Calculations on Pt3Al5Si (C2/c) with r²SCAN yield a volume per atom of 16.8 Å³/atom. With r²SCAN, we obtain for Cu2RhGe (Fmmm) a volume per atom of 12.8 Å³/atom. With r2SCAN+U, we obtain for Ni5VO4(BO3)2 (Pmc2_1) a volume per atom of 9.3 Å³/atom. With r²SCAN, we obtain for RbAg3Se2 (C2/m) a volume per atom of 25.1 Å³/atom. As measured, it has a volume of 24.75 Å³/atom (diffraction). Calculations on ZrTa2Co9 (R-3m) with r²SCAN yield a volume per atom of 12.8 Å³/atom. With r2SCAN+U, we obtain for Na2CeCo3F12 (R-3m) a volume per atom of 15.9 Å³/atom. With r2SCAN+rVV10, we obtain for Ba2CuAu3Bi4 (P-4m2) a volume per atom of 27.8 Å³/atom. With r2SCAN+rVV10, we obtain for europium(III) iodide (Cmcm) a volume per atom of 37.8 Å³/atom. Calculations on CoNb2(P2O7)3 (P2_1/c) with r2SCAN+U yield a volume per atom of 13.3 Å³/atom. In experiments on it, the volume is 13.07 Å³/atom (diffraction). With r2SCAN+rVV10, we obtain for YMgAlSe4 (Imma) a volume per atom of 24.6 Å³/atom. With r2SCAN+rVV10, we obtain for AgTlPo (Pnma) a volume per atom of 29.3 Å³/atom. Calculations on Mn2TaO5 (Cmcm) with r2SCAN+U yield a volume per atom of 12.7 Å³/atom.